Simulation summary

Cu2TcBr6 (R-3) by r²SCAN with spin-orbit coupling in second variation → μ_orb of the most magnetic atom (r2SCAN) 0.013 μB
VBr4 (P-43m) by r²SCAN+U+rVV10 → cell volume per atom 33.5 Å^3/atom
Ba2BiSbO6 (R-3), no spin by r²SCAN+rVV10 → cell volume per atom 15.6 Å^3/atom; vs observed: Ba2BiSbO6 (R-3): volume 15.66 Å³/atom (diffraction)
TlRhTeBr2 (C2/m) by r²SCAN+rVV10 → cell volume per atom 27.4 Å^3/atom
Tl2HgSnS4 (I-42m) by r²SCAN+rVV10 → cell volume per atom 25.5 Å^3/atom
manganese telluride (P4/nmm) by DFT (r2SCAN) → largest local moment 4.22 μB, volume magnetization μ_0M 0.00 T, ferromagnetic stabilization energy relative to the lowest competing magnetic order -324 meV per magnetic atom; vs observed: MnTe (NiAs type, P63/mmc): ordered moment 5 μB (for Mn)
Ho3AsS6 (R3) by r²SCAN+rVV10 (remark: 4f moments left out) → magnetic moment per atom 0.00 μ_B/atom
iron aluminate (I41/amd) by DFT (r2SCAN) → theoretical minimum direct energy gap 0.71 eV
Cu2MgI4 (I-42m) by r²SCAN+rVV10 → density 4.94 g/cm³, ΔE vs. competing phases 55 meV atom⁻¹, cohesive energy (E_coh) 2.85 eV/atom
Rb2Cu3ScF12 (P1) by DFT (r2SCAN) → spin polarisation of the current along its most favourable direction 0.0 %, largest altermagnetic band splitting 0.00 eV, mean altermagnetic band splitting 0.000 eV, stabilization energy of the best altermagnetic state over the best non-altermagnetic state -32.1 meV per magnetic atom
ZnMnFeO4 (C2/c) by r²SCAN+U → cell volume per atom 10.8 Å^3/atom
Ca4Pb3Te2I10 (P-3m1) by r²SCAN+rVV10 → magnetic moment per atom 0.00 μ_B/atom
TaCoB (P-62m), no spin by DFT (PBE) → theoretical E_g 0.00 eV
KLaTaMoO6 (C2/c) by DFT (r2SCAN) → largest local moment 1.47 μB, volume magnetization μ_0M 0.00 T, ferromagnetic stabilization energy relative to the lowest competing magnetic order -100.7 meV per magnetic atom
tavorite-type Fe(SO4)(OH) (C2/c) by DFT (PBEsol) → magnetic moment per atom 0.00 μ_B/atom
HfMoO4(TeO3) (P3m1), compare: mixture by DFT (PBEsol) → volume calculated with the PBEsol functional 15.11 Å^3/atom, formation energy calculated with the PBEsol functional -2.103 eV/atom